Simulation summary

monoclinic hafnium vanadium nitride Hf3V4N7 (C2/m, #12)
functional: HSE06
heat of formation: -1.39 eV per atom

rhombohedral SeSn3Te2 (R32, #155)
functional: PBEsol
average volume per atom: 29.1 Å³/atom

rhombohedral magnesium silver platinum silicide MgAgPt3Si (R3m, #160)
functional: PET-OMAD-S (machine-learned potential)
average volume per atom: 15.8 Å³/atom

monoclinic Ag4CS6Si (Pm, #6)
functional: r²SCAN
calculated bandgap energy: 0.59 eV

tetragonal HgS2Sn4Te3 (I4/mmm, #139)
functional: PBEsol
remark: without LO-TO splitting
highest-frequency Γ mode without LO–TO splitting: 215 1/cm

monoclinic C4H10N2S4 (P2_1/c, #14), P = 6 GPa
functional: rVV10
remark: doubtful: the k-mesh, or the interpolation on it, may be too coarse
average volume per atom: 9.2 Å³/atom

α-nickel monosulfide (P6_3/mmc, #194), (0001)-plane biaxial strain: -2.25%
functional: LDA
average volume per atom: 12.1 Å³/atom
measured: unstrained NiS (P63/mmc): volume = 13.71 Å³/atom (300 K, diffraction)

trigonal BaO8S2Zn (P-3, #147)
functional: MACE-MPA-0 (machine-learned potential)
lowest optical phonon frequency at Γ (imaginary shown as negative): 71.66 1/cm